First-principles data

When tetragonal ZnInAlS<sub>4</sub> (I-4) (+3% biaxial strain in the (100) plane) is calculated with DFT (r2SCAN), the volume is 23.3 Å³ per atom. When trigonal Ga<sub>5</sub>BN<sub>6</sub> (P3m1) is calculated with PET-OMAD-S (machine-learned potential), the volume is 10.5 Å³ per atom. We ran hybrid DFT (HSE06) on kesterite BeCu<sub>2</sub>SnSe<sub>4</sub> and found that its volume is 21.7 Å³ per atom. When NbMo7 (Cmmm) is calculated with hybrid DFT (HSE06), the volume is 15.7 Å³ per atom. When tetragonal BaMg<sub>2</sub>Cu<sub>2</sub> (I4/mmm) (+1.5% uniaxial strain along [001]) is calculated with PET-OMat-S (machine-learned potential), the volume is 24.0 Å³ per atom. When cubic Mg<sub>2</sub>Si (magnesium silicide) (Fm-3m) (+1% biaxial strain in the (110) plane) is calculated with DFT (r2SCAN), the volume is 21.5 Å³ per atom. In experiments on unstrained Mg2Si (Fm-3m), the volume is 21.22 Å³/atom (diffraction). When orthorhombic TiSSe (Pmn2<sub>1</sub>) is calculated with rev-vdW-DF2, the volume is 20.9 Å³ per atom. When tetragonal PtCu<sub>4</sub> (I4/m) is calculated with DFT (PBEsol), the volume is 12.2 Å³ per atom.